Simulation summary

AgSrSeBr in P4/nmm by PET-MAD-S 1.6 (machine-learned potential) -> cell volume per atom 26.2 Å³ per atom
NiTaGe in P4/nmm by MACE-MPA-0 (machine-learned potential) -> cell volume per atom 15.7 Å³ per atom
HfZrTa2Te8 in P2/m, -2.4% uniaxial strain along [010] by PBE+D3(BJ) -> cell volume per atom 26.3 Å³ per atom
Ga3PAs2 in P3m1, +1.5% biaxial strain in the (0001) plane by DFT (PBE) -> cell volume per atom 23.3 Å³ per atom
α-stannous oxide by rev-vdW-DF2 -> cell volume per atom 17.9 Å³ per atom; vs lab value: volume = 17.48 Å³/atom (diffraction)
Al$_{2}$GaInO$_{6}$ in R3, external pressure of 6 GPa by WC -> cell volume per atom 9.7 Å³ per atom
AlZnLiF$_{6}$ in P312 by PET-MAD-S 1.6 (machine-learned potential) -> cell volume per atom 9.9 Å³ per atom
K2CdHgCl6 in P4/mmm by DFT (PBEsol) -> cell volume per atom 28.1 Å³ per atom
Cu$_{2}$CdMgO$_{4}$ in Pm by MACE-MPA-0 (machine-learned potential) -> cell volume per atom 13.0 Å³ per atom
NbTaC$_{2}$ in P$\bar{6}$ by r2SCAN meta-GGA -> cell volume per atom 12.2 Å³ per atom
MgLi2 in Fd-3m by r2SCAN meta-GGA -> cell volume per atom 20.0 Å³ per atom
SnSiO$_{4}$ in P2$_{1}$/c, +2.4% equibiaxial strain in (001) by r2SCAN meta-GGA -> cell volume per atom 10.1 Å³ per atom
Zn$_{3}$CdS$_{4}$ in P3m1 by DFT (PBE) -> cell volume per atom 21.6 Å³ per atom
Cd$_{4}$S$_{2}$SeTe in P3m1 by DFT (PBE) -> cell volume per atom 29.4 Å³ per atom
CuSrSb in P6$_{3}$/mmc, [0001] axis strained uniaxially by +2% by PET-MAD-S 1.6 (machine-learned potential) -> cell volume per atom 26.4 Å³ per atom
anti-rutile dititanium nitride by GFN1-xTB (tight binding) -> cell volume per atom 12.3 Å³ per atom; vs lab value: volume = 12.37 Å³/atom (diffraction)
HfTiB2 in Pmc21 by DFT (PBEsol) -> cell volume per atom 11.6 Å³ per atom
MoVC$_{2}$ in R$\bar{3}$m, external pressure of 9 GPa by DFT (PBE) -> cell volume per atom 9.5 Å³ per atom
Sc2V2IrCu in P4/mmm by SevenNet-l3i5 (machine-learned potential) -> cell volume per atom 16.4 Å³ per atom
AlInTi$_{4}$O$_{2}$ in P$\bar{6}$m2 by DFT (PBE) -> cell volume per atom 13.8 Å³ per atom
Pt$_{3}$Ge in C2/m, external pressure of 3 GPa by DFT (PBEsol) -> cell volume per atom 14.8 Å³ per atom
NbCrSi in P-62m, +1.6% uniaxial strain along [11-20] by PET-OMat-S (machine-learned potential) -> cell volume per atom 14.3 Å³ per atom
InNaS$_{2}$ in R$\bar{3}$m, +2% equibiaxial strain in (0001) by PET-MAD-S 1.6 (machine-learned potential) -> cell volume per atom 21.6 Å³ per atom; vs lab value: unstrained InNaS2 (R-3m): volume = 20.76 Å³/atom (diffraction)
rutile stannic oxide by BLYP -> cell volume per atom 13.0 Å³ per atom; vs lab value: volume = 11.92 Å³/atom (diffraction)
W$_{2}$CoTa in F$\bar{4}$3m by SevenNet-0 (machine-learned potential) (remark: not the ground state) -> cell volume per atom 15.3 Å³ per atom
Rb2YAuCl6 in Fm-3m by PET-MAD-S 1.6 (machine-learned potential) -> cell volume per atom 30.5 Å³ per atom
PbSiGe$_{2}$ in P3m1, +0.8% equibiaxial strain in (0001) by PET-OMAD-S (machine-learned potential) -> cell volume per atom 26.3 Å³ per atom
WMoO6 in Amm2, at 4.5 GPa by DFT (PBE) -> cell volume per atom 14.0 Å³ per atom
GaIn$_{3}$PSb$_{3}$ in Pmm2, +2.25% equibiaxial strain in (001) by r2SCAN+D3(BJ)-ATM -> cell volume per atom 31.3 Å³ per atom
SnMn$_{6}$GeC$_{2}$ in P4/mmm by SevenNet-0 (machine-learned potential) -> cell volume per atom 11.4 Å³ per atom
RbW2O6 in Fd-3m, -1.6% biaxial strain in the (001) plane by DFT-LDA -> cell volume per atom 14.6 Å³ per atom
NbMo3S8 in Imm2, -1.6% uniaxial strain along [100] by DFT-LDA -> cell volume per atom 16.9 Å³ per atom